{"compound": "Al₄Ta₂Zr", "space_group": "I4/mmm", "method": "DFT-HSE06", "remark": "doubtful: it includes the strain energy of another functional's geometry", "formation energy [eV/atom]": -0.5}
{"compound": "Hg₂Cs₂Te₃", "space_group": "C2/m", "method": "PET-OMat-S (machine-learned potential)", "lowest optical phonon at the zone centre (negative if imaginary) [cm⁻¹]": -30.38}
{"compound": "TaBiBa₂O₆", "space_group": "R3̄", "system": "uniaxially strained by -0.8% along [112̄0]", "method": "DFT-r2SCAN", "remark": "doubtful: the cells may differ in a second way, such as a distortion that only some of them made, so their differences needn't come from the stated change", "mean electron effective mass [m_e]": 0.49}
{"compound": "BiGaO2S", "space_group": "P4mm", "method": "DFT-PBEsol", "volume [Å³/atom]": 16}
{"compound": "AlGa₃In₄P₈", "space_group": "P4̄m2", "method": "PET-OMat-S (machine-learned potential)", "lowest optical phonon at the zone centre (negative if imaginary) [cm⁻¹]": 42.64}
{"compound": "ZnBr₃", "space_group": "C2", "method": "DFT-r2SCAN", "calculated smallest direct gap [eV]": 2.595}
{"compound": "Bi₂Tl₂Ca", "space_group": "I4/mmm", "method": "PET-MAD-S 1.6 (machine-learned potential)", "remark": "without LO-TO splitting", "highest zone-center phonon frequency [cm-1]": 116}
{"compound": "CdAg₄Sc₅", "space_group": "P4/mmm", "method": "optB86b-vdW", "volume [Å³/atom]": 20}
{"compound": "C₂N₂Se", "space_group": "Cmce", "system": "8 GPa", "method": "DFT (LDA)", "volume [Å³/atom]": 14, "observed": "C2N2Se (Pbca) at ambient pressure: volume = 20.38 Å³/atom (diffraction)"}
{"compound": "tetragonal WCaO₄", "system": "+1% (100) biaxial strain", "method": "PET-OMat-S (machine-learned potential)", "energy relative to the unstrained cell [meV/atom]": 0.505, "mean in-plane stress, positive in tension [GPa]": 0.592}
{"compound": "NiCo₂Fe₄Mn", "space_group": "I4/mmm", "method": "DFT-HSE06", "density of states within about 0.2 eV of the Fermi level [states/eV per atom]": 0.327, "spin polarisation near the Fermi level [%]": -30.63, "largest spin moment on one atom [μB]": 3.288}
{"compound": "MgZn4S3Te2", "space_group": "R3m", "method": "PET-OMat-S (machine-learned potential)", "formation energy [eV/atom]": -0.7}